Computed values

Calculations on YMn2Co4Ge6 (space group Cmmm) with DFT (r2SCAN) yield a largest atomic magnetic moment of 3.20 μB, a saturation magnetization of 0.00 T, a magnitude of the spin polarisation P at the Fermi energy of 0.00 % and a min(E_non-FM) − EFM of -12 meV per magnetic atom.

With DFT (r2SCAN), we obtain for γ-iron disilicide a largest atomic magnetic moment of 0.93 μB, a saturation magnetization of 0.00 T, a magnitude of the spin polarisation P at the Fermi energy of 0.00 % and a min(E_non-FM) − EFM of -14 meV per magnetic atom.

Calculations on Rb2NiO2 (space group I4/mmm) with r2SCAN+U yield a largest atomic magnetic moment of 1.35 μB, a saturation magnetization of 0.00 T and a min(E_non-FM) − EFM of -4 meV per magnetic atom.

Calculations on CrHfF6 (space group I4/mmm) with r2SCAN+U yield a largest atomic magnetic moment of 3.17 μB, a saturation magnetization of 0.00 T and a min(E_non-FM) − EFM of -1 meV per magnetic atom.

Calculations on Ho6CoBi2 (space group P-62m) with DFT (r2SCAN) (remark: 4f moments left out) yield a largest atomic magnetic moment of 1.19 μB, a saturation magnetization of 0.15 T, a magnitude of the spin polarisation P at the Fermi energy of 28 % and a min(E_non-FM) − EFM of 69 meV per magnetic atom.

Calculations on Mn(SeO3)2 (manganese(IV) selenite) (space group P2_1/c) with r2SCAN+U yield a largest atomic magnetic moment of 2.62 μB, a saturation magnetization of 0.28 T and a min(E_non-FM) − EFM of 3 meV per magnetic atom.

With DFT (r2SCAN), we obtain for Sc5Te2 (space group Cmcm) (remark: the magnetic order is undecided) a largest atomic magnetic moment of 0.47 μB, a saturation magnetization of 0.08 T, a magnitude of the spin polarisation P at the Fermi energy of 5 % and a min(E_non-FM) − EFM of 0.0 meV per magnetic atom.

With DFT (r2SCAN), we obtain for MnRu3Ge8 (space group P4/mmm) a largest atomic magnetic moment of 3.40 μB, a saturation magnetization of 0.00 T, a magnitude of the spin polarisation P at the Fermi energy of 0.00 % and a min(E_non-FM) − EFM of -73 meV per magnetic atom.

With DFT (r2SCAN), we obtain for cubic spinel CdV2O4 a largest atomic magnetic moment of 1.49 μB and a saturation magnetization of 0.00 T. As measured, CdV2O4 (I41/amd) has an ordered moment of 1.19 μB (powder, for V).

Calculations on Ag3V4O12 (space group C2) with r2SCAN+U yield a largest atomic magnetic moment of 0.26 μB, a saturation magnetization of 0.04 T, a magnitude of the spin polarisation P at the Fermi energy of 100 % and a min(E_non-FM) − EFM of 10 meV per magnetic atom.

With DFT (r2SCAN), we obtain for Mn4N3 (space group I4/mmm) a largest atomic magnetic moment of 3.33 μB, a saturation magnetization of 0.13 T, a magnitude of the spin polarisation P at the Fermi energy of 47 % and a min(E_non-FM) − EFM of -198 meV per magnetic atom.

With r2SCAN+U, we obtain for GdCuO2 (space group R-3m) a largest atomic magnetic moment of 6.86 μB, a saturation magnetization of 0.00 T and a min(E_non-FM) − EFM of -4 meV per magnetic atom.

Calculations on Hf2MoO6 (space group P-1) with hybrid DFT (HSE06) yield a largest atomic magnetic moment of 1.10 μB, a saturation magnetization of 0.00 T and a min(E_non-FM) − EFM of 0.0 meV per magnetic atom.

Calculations on Mn3CoGe4 (space group R3) with DFT (r2SCAN) yield a largest atomic magnetic moment of 2.88 μB, a saturation magnetization of 0.90 T, a magnitude of the spin polarisation P at the Fermi energy of 8 % and a min(E_non-FM) − EFM of 18 meV per magnetic atom.

With r2SCAN+rVV10, we obtain for TlCu(CO3)(OH) (space group P63/m) (remark: the magnetic order is undecided) a largest atomic magnetic moment of 0.70 μB, a saturation magnetization of 0.11 T and a min(E_non-FM) − EFM of 0.0 meV per magnetic atom.

Calculations on CaHoV2O6 (space group Pc) with hybrid DFT (HSE06) (remark: 4f moments left out) yield a largest atomic magnetic moment of 1.47 μB, a saturation magnetization of 0.00 T and a min(E_non-FM) − EFM of -3 meV per magnetic atom.